Formula, Symmetry, System, Method, Remark, Result, observed
Ta2MoO8, Cmmm, -, DFT-PBE, doubtful, "near-Fermi-level density of states (DOS, window half-width ≈ 0.4 eV) 0.052 states/eV per atom", -
hexagonal ordered NbS0.5Se1.5, #187, -, DFT (LDA), doubtful, "near-Fermi-level density of states (DOS, window half-width ≈ 0.4 eV) 0.718 states/eV per atom", -
monoclinic SnSeTe, #6, on the lattice of MoSeTe, PBE+D3(BJ), -, "near-Fermi-level density of states (DOS, window half-width ≈ 0.4 eV) 0.481 states/eV per atom", -
monoclinic NbW3S2Se6, #8, +0.8% biaxial strain in the (001) plane, DFT-PBE, "doubtful: the average over energy may be far from the value at the Fermi level itself, and can even change the other way", "near-Fermi-level density of states (DOS, window half-width ≈ 0.4 eV) 0.269 states/eV per atom", -
tetragonal Pb4MoWCr2O12, #139, -, rSCAN, not the ground state; doubtful, "near-Fermi-level density of states (DOS, window half-width ≈ 0.4 eV) 0.165 states/eV per atom; electron spin polarization in an energy window around EF -78.48 %; maximum site-projected spin moment 2.715 Bohr magnetons", -
orthorhombic TaNbW2S8, #25, -, DFT (LDA), -, "near-Fermi-level density of states (DOS, window half-width ≈ 0.4 eV) 0.418 states/eV per atom", -
trigonal TiTa4NbC6, #156, -, DFT-PBE, -, "near-Fermi-level density of states (DOS, window half-width ≈ 0.4 eV) 0.313 states/eV per atom", -
monoclinic Nb3MoS8, #8, -, DFT (LDA), -, "near-Fermi-level density of states (DOS, window half-width ≈ 0.4 eV) 0.519 states/eV per atom", -
monoclinic ordered Ta0.5Nb0.5Al3, #12, C2/m order with 83% unlike pairs, DFT-PBEsol, -, "near-Fermi-level density of states (DOS, window half-width ≈ 0.4 eV) 0.166 states/eV per atom; configurational energy relative to the ordered C2/m structure containing 50% unlike pairs -0.229 meV per atom", -
monoclinic NbTi3O8, #12, +2.4% biaxial strain in the (001) plane, DFT-PBE, "doubtful: the average over energy may be far from the value at the Fermi level itself, and can even change the other way", "near-Fermi-level density of states (DOS, window half-width ≈ 0.4 eV) 0.363 states/eV per atom; electron spin polarization in an energy window around EF 37.49 %", -
Si8C7Ge, Pm, +2% biaxial strain in the (100) plane, DFT-PBE, -, "near-Fermi-level density of states (DOS, window half-width ≈ 0.4 eV) 0.073 states/eV per atom; strain energy Es 10.77 meV per atom; avg. in-plane stress (+ = tension) 7.365 GPa", -
EuZnAlP2, Cm, -, DFT-PBE, doubtful, "near-Fermi-level density of states (DOS, window half-width ≈ 0.4 eV) 0.504 states/eV per atom; electron spin polarization in an energy window around EF 48.73 %", -
monoclinic In2AlN2As, #6, -, DFT-r2SCAN, -, "near-Fermi-level density of states (DOS, window half-width ≈ 0.4 eV) 0.092 states/eV per atom", -
rhombohedral ZrNbN2, #166, -, LDA (VWN), -, "near-Fermi-level density of states (DOS, window half-width ≈ 0.4 eV) 0.396 states/eV per atom", -
rhombohedral K4CrPtF12, #166, -, DFT-PBEsol, doubtful, "near-Fermi-level density of states (DOS, window half-width ≈ 0.4 eV) 0.231 states/eV per atom; electron spin polarization in an energy window around EF 90.98 %", -
Si2CGe, Cm, "+2.4% uniaxial strain along [100], other dimensions held", GFN1-xTB (tight binding), -, "near-Fermi-level density of states (DOS, window half-width ≈ 0.4 eV) 0.124 states/eV per atom; strain energy Es 6.429 meV per atom; uniaxial stress σ (positive in tension) 5.018 GPa", -
tetragonal Pt3Fe, #123, +3.6% biaxial strain in the (001) plane, PW91, -, "near-Fermi-level density of states (DOS, window half-width ≈ 0.4 eV) 0.924 states/eV per atom; maximum site-projected spin moment 3.364 Bohr magnetons", "unstrained Pt3Fe (Pm-3m): ordered moment 3.3 μB (for Fe, neutron diffraction)"
VSiC2, P3m1, -, RPBE, -, "near-Fermi-level density of states (DOS, window half-width ≈ 0.4 eV) 0.416 states/eV per atom; electron spin polarization in an energy window around EF 18.86 %; maximum site-projected spin moment 0.631 Bohr magnetons", -
ReVS4, P-3m1, -, DFT (LDA), -, "near-Fermi-level density of states (DOS, window half-width ≈ 0.4 eV) 0.763 states/eV per atom; electron spin polarization in an energy window around EF -0.99 %; maximum site-projected spin moment 0.181 Bohr magnetons", -
hexagonal Ga3N2P, #186, at 3 GPa, AM05, -, "near-Fermi-level density of states (DOS, window half-width ≈ 0.4 eV) 0.063 states/eV per atom", -
cubic MnFeCr4S8, #216, -, DFT-PBEsol, not the ground state, "near-Fermi-level density of states (DOS, window half-width ≈ 0.4 eV) 0.521 states/eV per atom; electron spin polarization in an energy window around EF -20.72 %; maximum site-projected spin moment 4.016 Bohr magnetons", -
monoclinic Ta3VS10, #8, -, r²SCAN+rVV10, -, "near-Fermi-level density of states (DOS, window half-width ≈ 0.4 eV) 0.340 states/eV per atom", -
trigonal In2Al4N5P, #156, -, DFT (LDA), -, "near-Fermi-level density of states (DOS, window half-width ≈ 0.4 eV) 0.045 states/eV per atom", -
cubic Mo3Fe3N, #227, -, r²SCAN+rVV10, not the ground state, "near-Fermi-level density of states (DOS, window half-width ≈ 0.4 eV) 0.734 states/eV per atom; electron spin polarization in an energy window around EF -0.77 %; maximum site-projected spin moment 2.517 Bohr magnetons", -